Calculated properties

When tetragonal PdRuSi2 in P4/mmm is calculated with DFT (PBE), the energy of formation is -0.4 eV per atom. When Rb2ClF in P4/mmm is calculated with DFT (PBE) (remark: doubtful: the cell and its end members may not have kept one structure), the energy of mixing from RbCl and RbF in the Fm-3m structure is 85.85 meV/atom. We ran MS2 on orthorhombic AlGaInP3 in Imm2 and found that its hole mass (harmonic mean over directions) is 0.279 m_e. When TiSiC2 in P-4m2 (-2.4% biaxial strain in the (110) plane) is calculated with GW (G₀W₀@PBE), the computed band gap is 1.0 eV. We ran r2SCAN meta-GGA on cubic Mo2NbZr in Fm-3m and found that its mean Fermi velocity is 5.428 10⁵ m/s, its shear modulus (Hill average) is 32.55 GPa, its Young's modulus (Hill average) is 92.27 GPa, its elastic constant C11 is 285.1 GPa, its elastic constant C12 is 136.8 GPa and its elastic constant C44 is 17.37 GPa. When hexagonal TaB2 is calculated with DFT (PBEsol), the density is 12.39 g/cm³, the mean distance to the nearest neighbour is 1.997 Å, the lattice constant a is 3.089 Å, the lattice constant c is 3.284 Å and the mean distance from the Ta site to its 12 nearest neighbours is 2.425 Å. Experiment gives it a density of 12.6 g/cm³ (AlB2 type, X-ray density) and a = 3.088, c = 3.226 Å (hexagonal). When tetragonal AlCoRhTa in P4mm is calculated with MACE-MPA-0 (machine-learned potential), the elastic constant C44 is 89.95 GPa, the Poisson's ratio (Hill average) is 0.328, the longitudinal speed of sound in a polycrystal is 5.484 km/s, the transverse speed of sound in a polycrystal is 2.774 km/s and the elastic Debye temperature is 385.1 K. We ran DFT-LDA on rock-salt NaBr in Fm-3m and found that its volume is 25 Å³ per atom. Experiment gives it a volume of 26.64 Å³/atom (diffraction). When tetragonal HfTaC2 in P4/mmm is calculated with PET-OMAD-S (machine-learned potential), the bulk modulus is 268 GPa. We ran DFT (PBEsol) on hexagonal AuScGe in P6_3mc ((0001)-plane biaxial strain: +0.5%) and found that its volume is 18 Å³ per atom. In experiments on unstrained AuScGe (P63mc), the volume is 18.34 Å³/atom (diffraction). We ran PET-OMAD-S (machine-learned potential) on SnPbSe2 in P4/mmm and found that its volume is 27 Å³ per atom. When trigonal AlSrSiH in P3m1 is calculated with PET-OMAD-S (machine-learned potential), the shear modulus (Hill average) is 40.44 GPa, the Young's modulus (Hill average) is 96.38 GPa, the elastic constant C11 is 137.4 GPa, the elastic constant C12 is 41.22 GPa, the elastic constant C13 is 24.47 GPa and the elastic constant C33 is 59.15 GPa. When rhombohedral C in R-3m is calculated with DFT-LDA, the volume is 9 Å³ per atom. Experiment gives C (Fd-3m) a volume of 5.67 Å³/atom (diffraction). We ran GLLB-SC on wurtzite AlN in P63mc (+2% biaxial strain in the (0001) plane, other dimensions held) and found that its computed band gap is 5.9 eV. In experiments on unstrained AlN (2H, P63mc), the band gap is 6.2 eV (direct). We ran PET-OMAD-S (machine-learned potential) on orthorhombic ordered Ta0.5Nb0.5Mo in Cmm2 and found that its lowest optical phonon at the zone centre (negative if imaginary) is 88.39 cm⁻¹. When Cu3Au-type SnPt3 (pressurized to 3 GPa) is calculated with PET-OMAD-S (machine-learned potential), the shear modulus (Hill average) is 65.16 GPa, the Young's modulus (Hill average) is 177.6 GPa, the elastic constant C11 is 283.5 GPa, the elastic constant C12 is 180.7 GPa, the elastic constant C44 is 76.36 GPa and the Poisson's ratio (Hill average) is 0.362.